DFT results

Formula; Symmetry; Functional; Remark; Magnetic moment per atom [μ_B/atom]; measured
rhombohedral PtSi64; R-3m, No. 166; r²SCAN; -; 0.00; -
CaC2-type barium peroxide; -; r2SCAN0; -; 0.00; -
monoclinic Zn2HgSe3; Cc, No. 9; r2SCAN+D4; -; 0.00; -
tetragonal In4Hf2Y; I4/mmm, No. 139; r2SCAN+rVV10; the magnetic order is undecided; 0.06; -
monoclinic NiCa4Li; C2/c, No. 15; r2SCAN+rVV10; the magnetic order is undecided; 0.02; -
hexagonal Al3LuC3; P63/mmc, No. 194; r2SCANh; -; 0.00; -
B33 TiNi; Cmcm; r²SCAN; -; 0.00; -
Y6SbS4; C2/m; r²SCAN; -; 0.00; -
orthorhombic Sn6CuNd2; Cmmm, No. 65; r²SCAN; 4f moments left out; 0.00; -
cubic Fe2GeO4 (iron orthogermanate); Fd-3m, No. 227; HSE06; -; 0.00; -
monoclinic ZnSb2F8; C2/m, No. 12; r²SCAN; -; 0.00; -
tetragonal ZnNi14Si; I4/mmm, No. 139; r²SCAN; -; 0.50; -
cubic MgPb2TeO6; Fm-3m, No. 225; HSE06; -; 0.00; -
tetragonal In7Pt2Np; I4/mmm, No. 139; r²SCAN; -; 0.00; -
orthorhombic Ga8Co2Mn; Cmmm, No. 65; r²SCAN; the magnetic order is undecided; 0.00; -
tetragonal Ti2Sc2O7; I-4, No. 82; r2SCAN+rVV10; -; 0.00; -
tetragonal Sn2BeMgAs4; I-4, No. 82; r2SCAN+rVV10; -; 0.00; -
tetragonal Al6HfLi; P4/mmm, No. 123; r²SCAN; -; 0.00; -
monoclinic N6SO2; C2/c, No. 15; r2SCAN+rVV10; -; 0.00; -
tetragonal In2CuSc; I4/mmm, No. 139; r2SCAN+rVV10; -; 0.00; -
cubic double perovskite strontium chromium rhenium oxide; -; r²SCAN; -; 0.10; Sr2CrReO6 (Fm-3m): saturation moment per atom = 0.129 μB (film, magnetometry)
tetragonal Nb3Te; P4/nmm, No. 129; rev-vdW-DF2; -; 0.00; -
GeMoO2; Cmce; vdW-DF-cx; -; 0.00; -
orthorhombic BiRbClF3; Pbca, No. 61; r²SCAN; -; 0.00; -
triclinic Y2Ga3Al3B8O24; P1, No. 1; r²SCAN; -; 0.00; -
orthorhombic CuRhDy; Imma, No. 74; r²SCAN; 4f moments left out; 0.00; -
monoclinic Mo2FeKO8; C2/c, No. 15; r2SCAN+U; -; 0.00; -
orthorhombic Zn7AgSr2; Amm2, No. 38; r2SCAN+rVV10; -; 0.00; -
Ag2CdSiSe2S2; C2; HSE06; -; 0.00; -
monoclinic SnY5Te5; C2/m, No. 12; r2SCAN+rVV10; -; 0.00; -
hexagonal Sc5Te3; P63/mcm, No. 193; r²SCAN; -; 0.00; -
columbite-(Mn) (manganese niobate); -; r²SCAN; -; 0.00; -